First-principles data

Q: What does PET-OMAD-S (machine-learned potential) give for V2Al3 (C2/m) (under uniaxial strain of -1% in the [001] direction) (remark: without LO-TO splitting)?
A: The highest phonon wavenumber at q = 0 (without LO–TO splitting) is 376 cm-1.

Q: What does r2SCAN meta-GGA give for TaNiGa (F-43m) ((001) in-plane biaxial strain of +2%) (remark: without LO-TO splitting)?
A: The highest phonon wavenumber at q = 0 (without LO–TO splitting) is 263 cm-1.

Task: estimate the PET-MAD-S 1.6 (machine-learned potential) result for Pb3Ge2S3Se2 (R3m) (remark: without LO-TO splitting).
Answer: highest phonon wavenumber at q = 0 (without LO–TO splitting) 253 cm-1

Task: estimate the MACE-MPA-0+D3(BJ) (machine-learned potential) result for Cs2SnSe3 (Cmcm) (remark: without LO-TO splitting).
Answer: highest phonon wavenumber at q = 0 (without LO–TO splitting) 230 cm-1

Task: estimate the DFT (PBEsol) result for Cu2CdGeSeSTe2 (Cm) (remark: without LO-TO splitting).
Answer: highest phonon wavenumber at q = 0 (without LO–TO splitting) 309 cm-1

Q: What does r2SCAN meta-GGA give for Sr2Cd4AlInSi2 (C2) (lattice fixed to that of Sr2Zn4AlInSi2) (remark: without LO-TO splitting)?
A: The highest phonon wavenumber at q = 0 (without LO–TO splitting) is 410 cm-1.

Q: What does r2SCAN+D3(BJ) give for H5NI2 (Imm2) (remark: without LO-TO splitting)?
A: The highest phonon wavenumber at q = 0 (without LO–TO splitting) is 3262 cm-1.

Task: estimate the r2SCAN meta-GGA result for Ag2Zn (Fmmm) (remark: without LO-TO splitting).
Answer: highest phonon wavenumber at q = 0 (without LO–TO splitting) 168 cm-1

Task: estimate the r2SCAN meta-GGA result for wurtzite gallium(III) arsenide (P63mc) ((11-20) in-plane biaxial strain of -1.5%) (remark: without LO-TO splitting).
Answer: highest phonon wavenumber at q = 0 (without LO–TO splitting) 274 cm-1
Experimentally, GaAs (P63mc) has a highest zone-centre phonon of 267 cm⁻¹ (nanostructure, Raman scattering at room temperature).

Task: estimate the DFT (PBEsol) result for CsCuI2 (P4/nmm) (remark: without LO-TO splitting).
Answer: highest phonon wavenumber at q = 0 (without LO–TO splitting) 163 cm-1

Task: estimate the DFT (PBEsol) result for W4Pd (Fmmm) (remark: without LO-TO splitting).
Answer: highest phonon wavenumber at q = 0 (without LO–TO splitting) 217 cm-1

Q: What does SevenNet-l3i5 (machine-learned potential) give for In2Ga2AsP2Sb (P2) (at 0.5 GPa) (remark: without LO-TO splitting)?
A: The highest phonon wavenumber at q = 0 (without LO–TO splitting) is 314 cm-1.

Task: estimate the r2SCAN meta-GGA result for Sc6TaNbO2 (Fm-3m) (remark: without LO-TO splitting).
Answer: highest phonon wavenumber at q = 0 (without LO–TO splitting) 407 cm-1

Q: What does r2SCAN+rVV10 give for Pd2GeO6 (C2/m) (remark: without LO-TO splitting)?
A: The highest phonon wavenumber at q = 0 (without LO–TO splitting) is 625 cm-1.

Task: estimate the DFT (PBEsol) result for GeSi3 (P3m1) (remark: without LO-TO splitting).
Answer: highest phonon wavenumber at q = 0 (without LO–TO splitting) 491 cm-1
Experiment gives Si0.75Ge0.25 (diamond-type random alloy, Fd-3m) a highest zone-centre phonon of 502 cm⁻¹ (film, 300 K, Raman scattering).

Task: estimate the r2SCAN meta-GGA result for Sr2MnO4 (I4/mmm) (+2.4% biaxial strain in the (100) plane) (remark: not the ground state; without LO-TO splitting).
Answer: highest phonon wavenumber at q = 0 (without LO–TO splitting) 518 cm-1

Q: What does N12 give for MgHg4STe4 (Imm2) (-3% uniaxial strain along [001]) (remark: without LO-TO splitting)?
A: The highest phonon wavenumber at q = 0 (without LO–TO splitting) is 294 cm-1.

Q: What does DFT (PBEsol) give for NbRu2 (P-6m2) (remark: without LO-TO splitting)?
A: The highest phonon wavenumber at q = 0 (without LO–TO splitting) is 263 cm-1.

Task: estimate the PET-OMat-S (machine-learned potential) result for La3Y3InGa2Ge3 (C2) (remark: without LO-TO splitting).
Answer: highest phonon wavenumber at q = 0 (without LO–TO splitting) 183 cm-1

Task: estimate the BLYP+D3 result for Al2Se2ClBr (Cm) (remark: without LO-TO splitting).
Answer: highest phonon wavenumber at q = 0 (without LO–TO splitting) 525 cm-1

Task: estimate the PET-MAD-S 1.6+D3(BJ) (machine-learned potential) result for cuprous cyanide (R3m) (remark: without LO-TO splitting).
Answer: highest phonon wavenumber at q = 0 (without LO–TO splitting) 2112 cm-1

Task: estimate the PET-MAD-S 1.6 (machine-learned potential) result for Zn2GeSiSbP3 (P1) (remark: without LO-TO splitting).
Answer: highest phonon wavenumber at q = 0 (without LO–TO splitting) 440 cm-1

Task: estimate the DFT-LDA result for In4P2AsSb (P3m1) (remark: without LO-TO splitting).
Answer: highest phonon wavenumber at q = 0 (without LO–TO splitting) 319 cm-1

Q: What does HSEsol give for LaZrAs (P4/nmm) (remark: without LO-TO splitting)?
A: The highest phonon wavenumber at q = 0 (without LO–TO splitting) is 261 cm-1.